[HSE06] CrAu4 in No. 87, uud spin arrangement: electronic density of states near the Fermi level (within about 0.4 eV) = 0.271 states/eV per atom, near-E_F spin polarization = 1.68 %, largest atomic spin magnetic moment = 3.910 μB, energy relative to the ferromagnetically initialized state = -35.64 meV per Cr atom [experiment: CrAu4 (Au4X structure, I4/m): ordered moment 3.2 μB (for Cr, literature magnetic measurement)]
[HSE06] In2Al3As3Sb2 in Imm2: theoretical bandgap = 1.0 eV
[r²SCAN] B2PN in Amm2: electron effective mass = 0.41 m0
[PBEsol] ZrSiTe, nanosheet, uniaxial Δa/a_0 = +3%, with a the shortest lattice vector: lowest ω_opt(Γ) (< 0 if imaginary) = 64.72 1/cm
[TASK] K2NiF4-type Ca2GeO4 in No. 139, (001)-plane biaxial strain: -1.5%: hole effective mass (harmonic mean over directions) = 1.358 m0
[PBEsol] Hf2Se3 in No. 148: electronic density of states near the Fermi level (within about 0.2 eV) = 0.379 states/eV per atom
[r²SCAN] ScMnGe in No. 139: cell volume per atom = 18 Å³/atom
[PBEsol] Cd3ZnSeTe3 in No. 156 (remark: without LO-TO splitting): maximum zone-center phonon frequency (no LO-TO splitting) = 191 1/cm
[HSE06+D3(BJ)] SnF2O3S2 in No. 152 (remark: doubtful: it includes the strain energy of another functional's geometry): E_form = -1.2 eV/atom
[HSE12s] W2C in P-31m, +1.6% uniaxial strain along [0001], other dimensions held: electronic density of states near the Fermi level (within about 0.2 eV) = 0.493 states/eV per atom
[HSE06] HfFe2 in No. 227, ferromagnetic alignment: magnetic moment per atom = 1.3 μB per atom [experiment: HfFe2 (Fd-3m): net moment 1.12 μB/atom (at 4.2 K)]
[rMS-RPBEl] AuAgCl6 in No. 149: cell volume per atom = 26 Å³/atom